{"compound": "SnS2", "space_group": "I41/amd", "system": "Ir substituting for Sn, 1 in 8", "method": "GGA-PBEsol", "remark": "doubtful", "net spin moment of the cell [μB]": 0.309, "largest spin moment on one atom [μB]": 0.072}
{"compound": "tetragonal titanium iridium cobalt germanide (TiIrCoGe)", "space_group": "#119", "system": "(100) surface, 7.7 Å thick", "method": "r2SCAN+rVV10", "surface energy [J/m²]": 2.7}
{"compound": "trigonal ordered Al₀.₅Ga₀.₅N", "space_group": "#156", "method": "r²SCAN", "lattice constant a [Å]": 3.146, "lattice constant c [Å]": 10.19, "density [g/cm³]": 4.744, "mean distance to the nearest neighbour [Å]": 1.909, "shortest distance between two atoms [Å]": 1.893}
{"compound": "tetragonal titanium tantalum niobium telluride (Ti₂TaNbTe₂)", "space_group": "#99", "method": "rev-vdW-DF2", "computed band gap [eV]": 0.0}
{"compound": "tetragonal MoW₂Ge₂Si₄", "space_group": "#107", "method": "rev-vdW-DF2", "density of states within about 0.2 eV of the Fermi level [states/eV per atom]": 0.128}
{"compound": "orthorhombic intermetallic CaLaPdCu", "space_group": "#38", "method": "HSE06", "density of states within about 0.4 eV of the Fermi level [states/eV per atom]": 0.556}
{"compound": "tetragonal magnesium cadmium mercury sulfide (MgCdHg₂S₄)", "space_group": "#115", "method": "HSE06", "volume [Å³ per atom]": 25}
{"compound": "monoclinic cadmium zinc telluride (Cd₂ZnTe₃)", "space_group": "#9", "method": "HSE06", "volume [Å³ per atom]": 33}
{"compound": "Co₂Sr₃O₄Cl₂", "system": "thin film exposing the (101) face, thickness of about 8 Å, with substitution of the outermost Co by Mn", "method": "r²SCAN", "remark": "doubtful", "work function [eV]": 3.1}
{"compound": "tetragonal ordered TiIn₀.₅Al₀.₅(110) surface", "space_group": "#123", "system": "8.1 Å thick", "method": "r²SCAN", "work function [eV]": 4.1}
{"compound": "monoclinic vanadium tin sulfide (V₂Sn₃S₁₀)", "space_group": "#12", "system": "atomically thin sheet, 2L", "method": "rVV10", "magnetic moment [μB per atom]": 0.1}
{"compound": "tetragonal intermetallic TaMo₃", "space_group": "#129", "system": "zirconium substitutional on tantalum, 1/8 substitution", "method": "BEEF-vdW", "density of states within about 0.4 eV of the Fermi level [states/eV per atom]": 0.497}
{"compound": "BaSrScBiO6", "space_group": "R3", "method": "MACE-MPA-0 (machine-learned potential)", "remark": "doubtful: the cell and its end members may not have kept one structure", "energy of mixing from Ba2ScBiO6 and Sr2ScBiO6 in the R-3 structure [meV/atom]": 9.146}
{"compound": "LaRhSi", "space_group": "P213", "system": "(001) surface, 12.7 Å film", "method": "HSE12s+SOC", "work function [eV]": 3.2}
{"compound": "monoclinic Ti₃SiO₈", "space_group": "#6", "system": "neutral silicon interstitial, 24-site supercell, all Δμ = 0 relative to the elemental phases", "method": "SCAN", "remark": "doubtful: it includes the strain energy of another functional's geometry", "formation energy [eV]": 2.6}
{"compound": "tetragonal ordered Mg₀.₅Cd₀.₅S(100) surface", "space_group": "#115", "system": "18.3 Å thick", "method": "LDA", "remark": "doubtful: it includes the strain energy of another functional's geometry", "surface energy [J/m²]": 0.6}
{"compound": "hexagonal intermetallic Ir₅Co(10-10) surface", "space_group": "#189", "system": "16.1 Å thick", "method": "GGA-PBEsol", "remark": "not the ground state", "density of states within about 0.2 eV of the Fermi level [states/eV per atom]": 1.284, "spin polarisation near the Fermi level [%]": -1.95, "largest spin moment on one atom [μB]": 1.523}
{"compound": "trigonal calcium germanide (CaGe₂)", "space_group": "#164", "system": "neutral germanium vacancy (site 2 of 4), cell size N_atoms = 36", "method": "r²SCAN", "mean outward shift of the defect site's first shell of neighbours [Å]": -0.137, "largest shift of a host atom [Å]": 0.140}
{"compound": "tetragonal cerium nickel germanide (CeNi₂Ge₂)", "space_group": "#139", "system": "(100) surface, 6.1 Å thick", "method": "GGA-PBEsol", "surface energy [J/m²]": 1.7}
{"compound": "hexagonal barium zinc silicide (BaZnSi)", "space_group": "#194", "system": "(11-20) surface, 8.6 Å thick", "method": "HSE06", "computed smallest direct gap [eV]": 0.427}
{"compound": "hexagonal intermetallic Ni₃In", "space_group": "#194", "system": "palladium substitutional on nickel, 1/18 substitution", "method": "r2SCAN+rVV10", "density of states within about 0.4 eV of the Fermi level [states/eV per atom]": 0.821, "spin polarisation near the Fermi level [%]": -43.42, "largest spin moment on one atom [μB]": 0.374}
{"compound": "orthorhombic intermetallic CaNiAl(010) surface", "space_group": "#57", "system": "3.7 Å thick", "method": "LDA", "work function [eV]": 2.5}
{"compound": "Mg7InSn2", "space_group": "I4/mmm", "system": "neutral Mg-on-Sn antisite, 30-atom cell", "method": "HSE06", "density of states within about 0.4 eV of the Fermi level [states/eV per atom]": 0.258}
{"compound": "trigonal niobium carbide (Nb₂C)", "space_group": "#164", "system": "tungsten substitutional on niobium, 1/18 substitution", "method": "GGA-PBEsol", "density of states within about 0.4 eV of the Fermi level [states/eV per atom]": 0.475}
{"compound": "tetragonal magnesium chromium telluride (MgCr₂Te₄)", "space_group": "#141", "method": "r²SCAN", "largest spin moment on one atom [μB]": 3.262}
{"compound": "monoclinic SbSeO", "space_group": "#5", "system": "atomically thin sheet, 3L", "method": "rVV10", "mean distance to the nearest neighbour [Å]": 2.161, "height between the outermost atoms [Å]": 10.51, "mean spacing of the layers [Å]": 4.306}
{"compound": "HfMoO4", "space_group": "I41/amd", "method": "HSE06", "computed band gap [eV]": 3.1}
{"compound": "hexagonal intermetallic SrMgAl₄(10-10) surface", "space_group": "#191", "system": "8.0 Å thick", "method": "HLE17", "remark": "doubtful", "density of states within about 0.2 eV of the Fermi level [states/eV per atom]": 0.465}
{"compound": "L12 AuCu3", "space_group": "Pm-3m", "method": "EAM (force field)", "volume [Å³ per atom]": 13, "observed": "volume = 13.08 Å³/atom (diffraction)"}
{"compound": "cubic intermetallic ZrCu₂Zn", "space_group": "#225", "method": "LAK", "density of states within about 0.4 eV of the Fermi level [states/eV per atom]": 0.339}
{"compound": "monoclinic intermetallic W₅Mo(110) surface", "space_group": "#12", "system": "9.0 Å thick", "method": "GGA-PBEsol", "computed band gap [eV]": 0.0}
{"compound": "rhombohedral hafnium zirconium nitride (Hf₃Zr₄N₇)", "space_group": "#146", "method": "r²SCAN", "lattice constant a [Å]": 8.529, "lattice constant c [Å]": 7.910}